Simulation summary

* (1 0 0) ordered TiNiGe0.5Si0.5 surface (Pmn2_1), 5.5 Å thick layer: PBEsol surface energy 2.63 J m-2
* Ge2RhVTe6, sheet: optB88-vdW magnetic moment 0.20 Bohr magnetons per atom
* CGeSi2 (Cm), B at the C position (site 1 of 3), B doping level: 16.7%: GFN1-xTB (tight binding) density of states within about 0.4 eV of the Fermi energy 0.116 states/eV per atom
* (1 1 0) B1 CrN surface, 4.3 Å thick layer: PBEsol (remark: not the ground state) density of states within about 0.2 eV of the Fermi energy 0.799 states/eV per atom, spin polarization near the Fermi level 51.39 %, largest on-site spin moment 2.126 μB
* CdF6Pt (R-3), In at the Pt position, site fraction 1/4: r²SCAN total spin moment per cell 1 μB, largest on-site spin moment 0.173 μB
* Ba3O9Sn2Zr (P-3m1): LAK (remark: doubtful: it includes the strain energy of another functional's geometry) ΔHf -2.94 eV per atom
* Mg5ZnO6 (Cm), neutral O vacancy (site 5 of 6), 36-atom cell, from the pure elements: r²SCAN (remark: doubtful: it includes the strain energy of another functional's geometry) defect formation energy 7.01 eV
* (0 0 1) OSSn surface (P2_13), 8.6 Å thick layer: PBEsol IP 6.01 eV
* ordered W0.5Mo0.5S1.5Se0.5 (Pm), sheet, 2L: LDA (remark: doubtful) electron affinity (EA) 4.63 eV
* InNi4Sb (P-6m2), neutral In-on-Sb antisite, calculated in a cell of 36 atoms: PBE density of states within about 0.4 eV of the Fermi energy 0.659 states/eV per atom
* CaHCl (P63/mmc), Te substituting for Cl, 1 in 8: LDA total spin moment per cell 0.918 μB, largest on-site spin moment 0.229 μB
* ordered Mg0.4Zn0.6O (R3m), neutral Zn-on-Mg antisite (site 2 of 2), 30-atom supercell, elemental reference states: PBE defect formation energy 2.36 eV
* GeSiC2 (P-6m2): LDA average volume per atom 14.4 Å3/atom
* ordered Sb2Se0.25S2.75 (Pm): MACE-MPA-0+D3(BJ) (machine-learned potential) modulus of rigidity (Hill average) 14.91 GPa, Hill-averaged Young's modulus 38.28 GPa, highest Γ-point phonon frequency of the simulation cell 309.6 cm^-1, mixing enthalpy with respect to Pnma Sb2Se3 and Pnma Sb2S3 1.878 meV/atom, Poisson's ratio from the Hill-averaged bulk and shear moduli 0.284
* B2FeNi, (010) film, ca. 7 Å thick, in the ordered crystal's own setting, outermost Fe sites occupied by Co: PBEsol work function Φ 5.05 eV
* (11-20) AsPtSr surface (P6_3/mmc), 8.6 Å thick layer: PBE ⟨dNN⟩ 2.667 angstrom, slab thickness between the outermost nuclei 6.835 angstrom, shortest interatomic distance d_min 2.408 angstrom
* C2SiTa (P3m1), As at the C position (site 1 of 6), site fraction 1/24: r²SCAN lattice constant a 3.246 angstrom, cell parameter along the c axis 16.46 angstrom, average distance from the dopant site to its 4 nearest neighbors 2.238 angstrom, relative change in mean atomic volume 2.617 %
* (1 0 0) GeSiW surface (Cmmm), 9.2 Å thick layer: PBEsol ⟨dNN⟩ 2.546 angstrom, slab thickness between the outermost nuclei 7.352 angstrom, shortest interatomic distance d_min 2.484 angstrom
* (1 1 1) bcc In surface, 5.5 Å thick layer: WC (remark: doubtful: it includes the strain energy of another functional's geometry) surface energy 0.45 J m-2 [experiment: In (I4/mmm): mean surface energy = 0.6 J/m²]
* (1 0 0) ordered Sc0.5In0.5N surface (C2/m), 6.8 Å thick layer: LDA surface energy 1.16 J m-2
* B4S7Sr (Pmn2_1), As at the S position (site 4 of 4), As doping level: 3.57%: PBEsol total spin moment per cell 1.003 μB, largest on-site spin moment 0.335 μB
* (1 0 0) Cs2S3 surface (Cmc2_1), 3.9 Å thick layer: PBE IP 4.24 eV
* Ir, (111) film, film thickness ~11 Å: PBEsol work function Φ 5.65 eV
* monoclinic ZrO2 (P21/c), (001) surface, 5.3 Å film: PBE electron affinity (EA) 3.12 eV [experiment: ZrO2 (phase not stated): electron affinity = 2.07 eV]
* NTiW (P3m1): PBE lattice constant a 3.006 angstrom, cell parameter along the c axis 4.707 angstrom
* ordered Hf0.5Zr0.5W2 (F-43m), neutral W vacancy, calculated in a cell of 24 atoms: revPBE density of states within about 0.4 eV of the Fermi energy 0.737 states/eV per atom
* HfO2, (100) film, approximately 9 Å thick, with Zr on the outermost Hf sites: LDA electron affinity (EA) 2.31 eV
* (11-20) Ge3Si2Sn surface (P3m1), 8.1-Å-thick slab passivated with hydrogen: rev-vdW-DF2 (remark: doubtful: it includes the strain energy of another functional's geometry) surface energy γ relative to the bulk crystal and gas-phase H2 0.377 J m-2
* SnSi3C4 (P-43m): LAK average volume per atom 11.8 Å3/atom
* ordered In0.25Ga0.75Se (Pm): PBE+D3(BJ) electron effective mass m* 0.09 m0
* ordered RuGe0.5Si0.5 (P2_1): HSE06 (remark: doubtful: the step to a band edge, which was taken from another method's bands, may not hold here) computed minimum vertical band gap 0.771 eV [experiment: RuGe0.5Si0.5 (alloy, P213): band gap = 0.2 eV (electrical transport)]
* (11-20) CdMgTe3Zn surface (P3m1), 4.5 Å thick layer: MACE-MPA-0 (machine-learned potential) surface energy 0.18 J m-2